[DFT-PBEsol] Mo₇Ta (P4/mmm), neutral interstitial carbon, 32-atom cell: D(E) averaged from about 0.4 eV below to about 0.4 eV above EF = 0.597 states/eV per atom
[optB88-vdW] A15 Nb₃Pt, silicon substituting for platinum, 1 in 8 (remark: doubtful: it includes the strain energy of another functional's geometry): ΔE_sub = 0.00 eV
[r²SCAN+rVV10] Fe3Pt5 (C2/c): D(E) averaged from about 0.4 eV below to about 0.4 eV above EF = 0.570 states/eV per atom, DOS spin polarization near EF = -45.43 %, largest single-site spin moment (m_max) = 3.412 μ_B
[DFT (r2SCAN)] MgMoPt₆ (P4/mmm): D(E) averaged from about 0.4 eV below to about 0.4 eV above EF = 0.653 states/eV per atom
[DFT (r2SCAN)] ZrCrAlC (P-6m2), (11-20) surface, 7.7 Å film: total magnetic moment per atom = 0.45 Bohr magnetons per atom
[HSE06+D3] Mg2SeI2 (P-3m1): unit cell dimension a = 4.003 Å, unit-cell parameter c = 10.28 Å, ρ_calc = 4.440 g/cm³, average nearest-neighbor distance = 2.815 Å, average layer-to-layer distance = 10.28 Å
[DFT (r2SCAN)] A15 PdV₃ (Pm3̄n), rhenium substituting for vanadium, 1 in 24: D(E) averaged from about 0.4 eV below to about 0.4 eV above EF = 1.245 states/eV per atom
[vdW-DF] AuSb₂Sn₄(110) (C2/m), 7.9 Å film: electron work function = 4.41 eV
[hybrid DFT (HSE06)] Ba₂HfS₂Se₂(100) (I4/mmm), 4.9 Å film: ionization potential = 5.29 eV
[DFT (r2SCAN)] AlNiSc₂ (P4/mmm): unit cell dimension a = 3.241 Å, unit-cell parameter c = 6.653 Å, ρ_calc = 4.172 g/cm³, average nearest-neighbor distance = 2.788 Å, minimum nearest-neighbour distance = 2.740 Å
[DFT (r2SCAN)] C₆Mo₃Si₂Ti (P3m1), zirconium substituting for titanium, 1 in 4: D(E) averaged from about 0.4 eV below to about 0.4 eV above EF = 0.387 states/eV per atom
[DFT (r2SCAN)] Ag2Ga2Te3Se (Fmm2): mean Se–neighbor distance (4 nearest neighbors) = 2.556 Å
[hybrid DFT (HSE06)] Sr2Ag2ZrS5 (C2/m): unit cell dimension a = 13.11 Å, b-axis length = 3.892 Å, unit-cell parameter c = 10.28 Å, ρ_calc = 4.726 g/cm³, average nearest-neighbor distance = 2.634 Å, lattice angle β of the conventional cell = 120.5 deg
[MACE-MPA-0 (machine-learned potential)] IrMgRhTi (F4̄3m), neutral missing iridium atom, 32-atom cell, from the pure elements: E_form = 2.19 eV
[BEEF-vdW] AgSc₆Zr₂, (101̄0)-oriented film, about 15 Å thick (on the ordered crystal's own axes), with Hf for the outermost Sc: electron work function = 3.98 eV
[HISS] GaHf₂N (R3̄m), zirconium substituting for hafnium, 1 in 14: D(E) averaged from about 0.4 eV below to about 0.4 eV above EF = 0.282 states/eV per atom
[WC] wurtz-kesterite GeLi₂Se₄Zn, cadmium substituting for lithium (site 1 of 2), 1 in 8: computed largest Eg near the Fermi energy = 1.504 eV, computed E_LUMO − E_HOMO = 0.000 eV; vs measured: undoped GeLi2Se4Zn (monoclinic, Pc): band gap = 1.86 eV
[DFT-PBEsol] AlO₆Sr₂Zr (Fm3̄m), neutral strontium on the zirconium site, 40-atom cell: D(E) averaged from about 0.4 eV below to about 0.4 eV above EF = 0.670 states/eV per atom
[r²SCAN+D4] barium thiosilicate (P2₁/m), gallium substituting for silicon, 1 in 4: ΔE_sub = 1.79 eV
[rVV10] Se₁₀Sn₂TaTi₂ (P3m1): D(E) averaged from about 0.4 eV below to about 0.4 eV above EF = 0.396 states/eV per atom
[PBEsol+SOC] Cu₂MgSc (Fm3̄m), tin substituting for magnesium, 1 in 8: ΔE_sub = -0.96 eV
[r²SCAN+D3(BJ)] AlCuPdZn(110) (P4mm), 10.7 Å film: electron work function = 4.75 eV
[DSH] vacancy-ordered double perovskite cesium tellurium bromide, iodine substituting for bromine, 1 in 24: computed largest Eg near the Fermi energy = 3.657 eV, computed E_LUMO − E_HOMO = 3.657 eV; vs measured: undoped Cs2TeBr6 (Fm-3m): optical gap = 1.9 eV (powder, absorption edge)
[r²SCAN+D3(BJ)+SOC] Ag9ZnIn2 (P4/mmm): D(E) averaged from about 0.4 eV below to about 0.4 eV above EF = 0.289 states/eV per atom
[hybrid DFT (HSE06)] rock-salt gallium nitride, iron substituting for gallium, 1 in 27 (remark: doubtful): computed largest Eg near the Fermi energy = 1.816 eV, total magnetization of the cell = 1.001 μ_B, largest single-site spin moment (m_max) = 1.067 μ_B; vs measured: undoped GaN (hexagonal): band gap = 3.4 eV (298 K, direct, approximate)
[vdW-DF2] RhCo2NiAl4 (R-3m), Pb substituting for Al (8-fold site), 3.57% Pb: D(E) averaged from about 0.4 eV below to about 0.4 eV above EF = 0.495 states/eV per atom, DOS spin polarization near EF = 0.65 %, total magnetization of the cell = 9.855 μ_B, largest single-site spin moment (m_max) = 0.580 μ_B
[hybrid DFT (HSE06)] Ag₂Rb₂Se₄Th (C2/m), neutral selenium on the silver site, 27-atom cell: computed largest Eg near the Fermi energy = 1.831 eV, computed E_LUMO − E_HOMO = 0.000 eV
[DFT (r2SCAN)] AuTe₄Y₅ (I4/m): volume = 29.0 Å³/atom
[DFT (LDA)] CuNi₄Zr (F4̄3m), neutral nickel on the copper site, 24-atom cell, from the pure elements (remark: doubtful: it includes the strain energy of another functional's geometry): E_form = 0.28 eV
[EAM (force field)] AlTi₈ (I4/mmm): bulk modulus B0 = 106 GPa
[DFT (LDA)] niobium trisulfide-I, germanium substituting for sulfur (site 4 of 6), 1 in 24: computed largest Eg near the Fermi energy = 0.229 eV, computed E_LUMO − E_HOMO = 0.229 eV; vs measured: undoped NbS3 (P-1): band gap = 1.0 eV (photoconduction edge)
[hybrid DFT (HSE06)] BiInRh(110) (F4̄3m), 20.5 Å film: electron work function = 4.36 eV